Computed values

Crystal; Symmetry; Case; Method; Remark; Calculated band gap [eV]; lab value
BaCaN4; C2; +3% shear strain between [001] and [010]; HSE06; -; 0.00; -
ordered Ge2Si2H3Cl5; P-1; -; HSEsol; -; 4.88; -
PbTiAs2O8; C2/m; +1.5% biaxial strain in the (010) plane; LC-ωPBE; -; 9.35; -
zinc metagermanate; Amm2; -; GW (G₀W₀@HSE06); -; 4.53; -
Hg3Mg3SSe5; P3m1; -; HSE06; -; 0.84; -
LiAs3O8; C2/m; (001) in-plane biaxial strain of -1.5%; DD-r2SCANH; -; 4.68; -
Sn3C2; I-4m2; -; LDA (VWN); -; 0.00; -
ordered ZrS1.25Te0.75; Pm; in the unit cell of Pt4S5Te3; HSE06+D3(BJ); -; 0.00; -
Ag2CuInS4; I-42m; -; r2SCAN; -; 0.00; -
87R-carborundum; -; uniaxially strained by +1.5% along [1-100], zero transverse strain; HSE06; -; 2.80; unstrained SiC (6H, P63mc): band gap = 3.05 eV
Ir2PtAl3; P4/mmm; -; HSE12; -; 0.00; -
Cr6FeCoB4; Amm2; (001) in-plane biaxial strain of -0.8%; r2SCAN; -; 0.00; -
BaAgSb; P-6m2; -; HSE06; -; 0.56; -
Ag3CoCu6Al2; Cm; -; HSE06; -; 0.00; -
B7N4P3; I-4m2; +3% uniaxial strain along [100], other dimensions held; r2SCAN; -; 0.91; -
CsKSeF6; P312; -; HSE06; -; 5.84; -
RaSb2O6; P-31m; (0001) in-plane biaxial strain of +3%; mBJ; -; 4.05; -
La3HgO; Pm-3m; -; HSE06; -; 0.00; -
YCuO3; Pm-3m; -; r2SCAN; -; 0.00; -
In3Al3PSb5; Pmm2; in the unit cell of In3Ga3PSb5; HSE06; -; 0.00; -
Ca8Te3SeH8; C2/m; -; r2SCAN; -; 1.76; -
Na2MnF4; Fmmm; -; PBEsol; doubtful; 1.04; -
Si2CN4; Aea2; +0.5% strain applied along the [010] axis; HSE06; -; 5.78; -
Sc4ZrTaCo6; I4/mmm; -; HSE06; -; 0.00; -
C10H16N2S2; P-1; at 1 gigapascals; rVV10; -; 2.46; -
Sc5InGaN7; R3m; -; PBEsol; -; 0.25; -
ZrMnGe; P-62m; ferromagnetic alignment; LDA; doubtful: it relaxed to a cell whose proportions differ from the given one's by over 8%; 0.00; -
SrCa3Ni4; P3m1; -; HISS; -; 0.00; -
P4Te3; R-3m; -; HSE06; -; 0.00; -
orthorhombic divanadium pentoxide; Pmmn; -; HISS; -; 4.08; band gap = 2.17 eV (n-type, bulk oxide)
chalcopyrite magnesium silicon diphosphide; I-42d; -; LAK; -; 2.00; band gap = 2.34 eV (chalcopyrite, UV-vis-NIR transmittance)
Fe2Ni7; P-62m; -2.4% biaxial strain in the (10-10) plane; r2SCAN; -; 0.00; -